DFT results

Task: estimate the MS-PBEl result for Ag2AsOF5 in Imm2 (+2% biaxial strain in the (001) plane).
Answer: volume 19 Å³ per atom

Task: estimate the rev-vdW-DF2 result for CO2 in P42/mnm (at 1.5 GPa).
Answer: volume 13 Å³ per atom
When CO2 (Pa-3) at ambient pressure is measured, the volume is 14.82 Å³/atom (150 K, diffraction).

Task: estimate the GGA-PBEsol result for monoclinic AlCdAgTe<sub>3</sub> in Cm ((001)-plane biaxial strain: +0.8%).
Answer: volume 32 Å³ per atom

Q: What does HSE03 give for orthorhombic AlNi<sub>6</sub>Fe<sub>5</sub> in Immm?
A: The calculated band gap is 0.0 eV.

Q: What does DFT-LDA give for trigonal VNaCs<sub>2</sub>I<sub>6</sub> in P-3m1?
A: The density of states within about 0.2 eV of the Fermi level is 0.734 states/eV per atom, the spin polarisation near the Fermi level is 100 % and the largest spin moment on one atom is 1.875 μB.

Q: What does rev-vdW-DF2 give for monoclinic In<sub>2</sub>Se<sub>3</sub>S<sub>2</sub> in Cm?
A: The energy of formation is -0.3 eV per atom.

Task: estimate the GGA-PBEsol result for Ge6Si5C5 in Cm.
Answer: energy of formation 0.5 eV per atom

Q: What does r2SCAN+rVV10 give for monoclinic Ni<sub>3</sub>Pt<sub>2</sub>B<sub>2</sub> in C2/m (remark: doubtful: it includes the strain energy of another functional's geometry)?
A: The energy of formation is -0.2 eV per atom.

Q: What does HSE06+BSE give for trigonal PbAs<sub>2</sub>O<sub>6</sub> in P-31m (lattice parameters set to PbV<sub>2</sub>O<sub>6</sub> values)?
A: The refractive index at 589 nm with excitons is 2.168.
Experimentally, unstrained PbAs2O6 (P-31m) has a refractive index of 2.2 (mean index, visible light).

Q: What does LDA (VWN) give for orthorhombic CoAu<sub>5</sub> in Cmmm?
A: The density of states within about 0.2 eV of the Fermi level is 1.167 states/eV per atom, the spin polarisation near the Fermi level is -73.70 % and the largest spin moment on one atom is 1.667 μB.

Task: estimate the HSE06 hybrid DFT result for tetragonal GaNa<sub>2</sub>H<sub>5</sub> in P4/mmm.
Answer: density 2.030 g/cm³, mean distance to the nearest neighbour 1.949 Å, lattice constant a 5.354 Å, lattice constant c 3.446 Å and mean distance from the Ga site to its 6 nearest neighbours 1.744 Å

Task: estimate the optB86b-vdW result for rhombohedral Ru<sub>3</sub>NiPt<sub>2</sub> in R3m (remark: doubtful: it includes the strain energy of another functional's geometry).
Answer: energy of formation 0.6 eV per atom

Task: estimate the HSE06+D3 result for rhombohedral ScSiSe<sub>3</sub> in R-3 ((0001)-plane biaxial strain: +4.5%).
Answer: calculated band gap 2.2 eV

Task: estimate the r2SCAN meta-GGA result for orthorhombic Nb<sub>3</sub>ZrSi<sub>2</sub> in Fmm2 ((010)-plane biaxial strain: -1%).
Answer: density of states within about 0.2 eV of the Fermi level 0.614 states/eV per atom, energy relative to the unstrained cell 3.895 meV/atom and mean in-plane stress, positive in tension -3.607 GPa

Q: What does MACE-MPA-0 (machine-learned potential) give for rhombohedral SiAl<sub>2</sub>C in R-3m?
A: The shear modulus (Hill average) is 35.05 GPa, the Young's modulus (Hill average) is 95.42 GPa, the elastic constant C11 is 204.7 GPa, the elastic constant C12 is 66.82 GPa, the elastic constant C13 is 45.16 GPa and the elastic constant C33 is 317.8 GPa.

Task: estimate the GGA-PBEsol result for orthorhombic ZrLu<sub>3</sub>As<sub>4</sub> in Cmmm (lattice parameters set to Y<sub>3</sub>ZrAs<sub>4</sub> values).
Answer: density of states within about 0.2 eV of the Fermi level 0.253 states/eV per atom, shear modulus (Hill average) 57.78 GPa, Young's modulus (Hill average) 138.7 GPa, Poisson's ratio (Hill average) 0.201, longitudinal speed of sound in a polycrystal 4.274 km/s and transverse speed of sound in a polycrystal 2.616 km/s

Q: What does r2SCAN+D3(BJ) give for oxammite (C<sub>2</sub>H<sub>10</sub>N<sub>2</sub>O<sub>5</sub>) (2 GPa) (remark: without LO-TO splitting)?
A: The top optical phonon is 3334 cm⁻¹.

Q: What does PBEsol+SOC give for cubic InPd<sub>2</sub>Ce in Fm-3m?
A: The net moment is 0.1 μB per atom.

Task: estimate the r2SCAN+rVV10 result for monoclinic FeZrMgGe<sub>2</sub> in C2/m.
Answer: density of states within about 0.2 eV of the Fermi level 0.612 states/eV per atom

Task: estimate the MACE-MPA-0 (machine-learned potential) result for trigonal NiRh<sub>2</sub>Ru<sub>7</sub> in P3m1 (remark: without LO-TO splitting).
Answer: top optical phonon 242 cm⁻¹

Task: estimate the HSE06+D3(BJ) result for monoclinic C<sub>7</sub>H<sub>3</sub>IN<sub>4</sub> in P2<sub>1</sub> (3 GPa).
Answer: mean electron mass 3.20 electron masses

Task: estimate the TPSS result for monoclinic AlGa<sub>5</sub>P<sub>4</sub>As<sub>2</sub> in Cm.
Answer: hole mass (harmonic mean over directions) 0.213 m_e

Task: estimate the HSE06 hybrid DFT result for SrPt2SnGe in P4/nmm (remark: doubtful: it includes the strain energy of another functional's geometry).
Answer: energy of formation -0.9 eV per atom

Q: What does r2SCAN meta-GGA give for hexagonal SnAg<sub>3</sub> in P6<sub>3</sub>/mmc?
A: The lattice constant a is 6.037 Å, the lattice constant c is 4.784 Å, the density is 9.729 g/cm³, the mean distance to the nearest neighbour is 2.949 Å, the shortest distance from Sn to its first shell of neighbours is 2.981 Å and the longest distance from Sn to its first shell of neighbours is 3.019 Å.
When it is measured, a = 2.98 Å (hcp). When SnAg3 (Pmmn) is measured, the density is 9.83 g/cm³ (aged filings).